DFT results

We ran PBE on Co2PtPd3Ni6 [Pmm2] and found that its density of states within about 0.4 eV of the Fermi level is 1.401 states/eV per atom, its spin polarisation near the Fermi level is -70.02 % and its largest spin moment on one atom is 2.012 μB.
When orthorhombic ordered Hf₀.₅Ti₀.₅O₂ [Pmc2₁] is calculated with PBE+U, the mean electron effective mass is 1.66 m_e.
When defect chalcopyrite CdIn₂Te₄ [I-4] (+1.6% uniaxial strain along [001]) is calculated with PBEsol (remark: doubtful), the static dielectric constant is 13.6.
When tetragonal RuWO₅ [I4mm] (at 3 GPa) is calculated with PBEsol, the density of states within about 0.2 eV of the Fermi level is 0.589 states/eV per atom, the spin polarisation near the Fermi level is -10.08 % and the largest spin moment on one atom is 0.324 μB.
When Nb₂InC MAX phase (-0.75% biaxial strain in the (11-20) plane) is calculated with WC, the calculated band gap is 0.00 eV. Experiment gives unstrained Nb2InC (P63/mmc) a band gap of 0 eV (a metal, no gap).
We ran PBE on hexagonal NiP [P6₃/mmc] and found that its volume is 12.6 Å³/atom. In the lab, NiP (Pbca) shows a volume of 12.72 Å³/atom (diffraction).
When CaPbTi2O6 [Pmm2] is calculated with PBE (remark: doubtful), the mean electron effective mass is 0.98 m_e.
When orthorhombic K₂S [Pnma] (on the lattice of Rb2S) is calculated with PBEsol, the calculated smallest direct gap is 1.986 eV.